Computed values

* Pd2Au8InSn (space group No. 2), -0.75% biaxial strain in the (001) plane: r2SCAN (remark: doubtful) strain-induced change in total energy 0.740 meV/atom
* NiMg3 (space group Pm-3m): LDA (VWN) density of states within about 0.2 eV of the Fermi energy 0.425 states/eV per atom, Fermi velocity averaged over the Fermi surface 7.504 10⁵ m/s
* Ru7Al (space group No. 225): PBEsol+SOC theoretical band gap 0.0 eV
* TaNb9 (space group No. 123), +2% biaxial strain in the (001) plane, other dimensions held: rMS-RPBEl (remark: doubtful: the k-mesh, or the interpolation on it, may be too coarse) density of states within about 0.2 eV of the Fermi energy 1.670 states/eV per atom
* ilmenite-type lithium niobate (space group No. 148): PBEsol mean atomic volume 11 Å³ per atom; vs lab value: volume 11.26 Å³/atom (diffraction)
* NaTaI6 (space group No. 12), -2% biaxial strain in the (010) plane: rev-vdW-DF2 strain-induced change in total energy 3.408 meV/atom, mean in-plane stress σ∥ (positive = tensile) -0.719 GPa
* TaRu2RhAl2 (space group No. 99): SG4 mean atomic volume 14 Å³ per atom
* NpAs2 (space group P4/nmm): r2SCAN E_form -0.9 eV atom⁻¹